Simulation summary

formula & symmetry & case & method & remark & result & measured \\
\hline
Cu2CoMnO4 & I-4m2 & +1% biaxial strain in the (001) plane, other dimensions held & PBEsol & - & maximum atom-resolved spin moment 3.602 μ_B; mean in-plane stress σ$_∥$ (positive = tensile) 4.660 GPa & - \\
Bi2MnGeTe5 & P3m1 & - & LDA & - & maximum atom-resolved spin moment 4.016 μ_B & - \\
ilmenite-type manganese metastannate & R-3 & - & TPSS & - & maximum atom-resolved spin moment 4.424 μ_B & - \\
orthorhombic sodium iron trifluoride & Cmcm & ferromagnetic configuration & PBE+U & - & maximum atom-resolved spin moment 3.648 μ_B & NaFeF3 (Pnma): ordered moment 4.242 μB (for Fe, powder neutron diffraction) \\
rhombohedral nickelous oxide & R-3m & - & PBE & - & maximum atom-resolved spin moment 1.350 μ_B & ordered moment 2 μB (rhombohedral, for Ni, neutron diffraction) \\
NiAs-type manganese monoselenide & P6$_3$/mmc & - & PBE & - & maximum atom-resolved spin moment 4.036 μ_B & - \\
NaNiO2 & Cmcm & spins alternating (010) planes & PBEsol & - & maximum atom-resolved spin moment 0.677 μ_B; ΔE relative to the ferromagnetic (FM) start 23.92 meV per Ni atom & NaNiO2 (monoclinic Jahn-Teller distorted layered structure, C2/m): ordered moment 1 μB (powder, for Ni, neutron diffraction) \\
hexagonal InAuGd & P-62m & shear strain of +4.5% between the [11-20] and [0001] directions & r²SCAN & - & maximum atom-resolved spin moment 6.840 μ_B & - \\
Tm4CdHgS8 & F-43m & - & LDA & - & maximum atom-resolved spin moment 1.587 μ_B & - \\
tetragonal GeNi$_2$O$_4$ & I-42m & - & AM05 & - & maximum atom-resolved spin moment 1.544 μ_B & GeNi2O4 (spinel, Fd-3m): ordered moment 2.2 μB (for Ni, neutron diffraction) \\
trigonal TiNiNaF$_6$ & P321 & - & r²SCAN & - & maximum atom-resolved spin moment 1.740 μ_B & - \\
TlCrO2F2 & P21/m & - & PBE+U & - & maximum atom-resolved spin moment 1.280 μ_B & - \\
TaMo3S5Se3 & P3m1 & +2% biaxial strain in the (0001) plane & rev-vdW-DF2 & doubtful & maximum atom-resolved spin moment 0.197 μ_B & - \\
monoclinic K$_3$SbFe$_2$O$_6$ & C2/m & - & r²SCAN & - & maximum atom-resolved spin moment 3.650 μ_B & - \\
KLiMn3Se6 & C2 & at 12 GPa & PBEsol & doubtful & maximum atom-resolved spin moment 2.055 μ_B & - \\
cubic Rh$_3$O$_4$ & Fd-3m & - & revPBE & - & maximum atom-resolved spin moment 1.696 μ_B & - \\
cubic Ca$_2$OsAgO$_6$ & Fm-3m & - & PBE & doubtful & maximum atom-resolved spin moment 0.915 μ_B & - \\
tetragonal ZrMn$_2$O$_4$ & P4$_3$22 & - & PBE+U & - & maximum atom-resolved spin moment 4.580 μ_B & - \\
CuFeTa2O7 & C2 & on the lattice of CuFeV2O7 & PBEsol & - & maximum atom-resolved spin moment 3.534 μ_B & - \\
monoclinic Al$_6$Cu$_6$Eu & C2/m & - & PBE+U & - & maximum atom-resolved spin moment 6.680 μ_B & - \\
hexagonal cesium manganese triiodide & P6$_3$/mmc & (0001) plane strained biaxially by -1.2% & PBE+U & - & maximum atom-resolved spin moment 4.573 μ_B & unstrained CsMnI3 (P63/mmc): ordered moment 3.7 μB (powder, for Mn, neutron diffraction) \\
tetragonal MnHfSr$_2$O$_6$ & P4/mmm & - & PBEsol & not the ground state & maximum atom-resolved spin moment 2.693 μ_B & - \\
monoclinic Ni$_2$PdRh$_{11}$B$_6$ & Cm & - & PBE & - & maximum atom-resolved spin moment 0.000 μ_B & - \\
monoclinic CrVMnO$_4$ & C2/c & - & PBE+U & - & maximum atom-resolved spin moment 4.570 μ_B & - \\
orthorhombic In$_3$AuEu$_2$ & Cmcm & - & PBE+U & - & maximum atom-resolved spin moment 6.750 μ_B & - \\
tetragonal dysprosium orthoniobate & I4$_1$/amd & - & r²SCAN & - & maximum atom-resolved spin moment 4.854 μ_B & - \\
triclinic nickel hexafluoroantimonate & P-1 & - & HSE06 & - & maximum atom-resolved spin moment 1.812 μ_B & - \\
orthorhombic CoLa$_2$O$_4$ & Cmce & relaxed from Cmce & PBEsol & - & maximum atom-resolved spin moment 1.458 μ_B; relative energy E$_{rel}$ (reference: I4/mmm structure) -2.07 meV atom⁻¹ & ordered moment 2.9 μB (for Co) \\
rhombohedral bismuth iron oxide & - & at p = 8 GPa & PBE & - & maximum atom-resolved spin moment 3.451 μ_B & BiFeO3 (R3c): ordered moment 3.9 μB (for Fe, give or take 0.2, including the spin that spreads onto neighbouring oxygen, at 5 K, by inelastic neutron scattering, on a single crystal) \\
orthorhombic FeV$_7$O$_{12}$F$_4$ & Amm2 & - & PBE+U & - & maximum atom-resolved spin moment 4.330 μ_B & - \\
monoclinic PtFeGe$_2$ & P2$_1$ & +2.4% biaxial strain in (001), no Poisson relaxation & PBE & - & maximum atom-resolved spin moment 1.843 μ_B; strain energy 13.00 meV atom⁻¹; mean in-plane stress σ$_∥$ (positive = tensile) 5.415 GPa & - \\
orthorhombic Fe$_2$Mn$_3$SiC & Cmcm & - & PBE & - & maximum atom-resolved spin moment 2.440 μ_B & - \\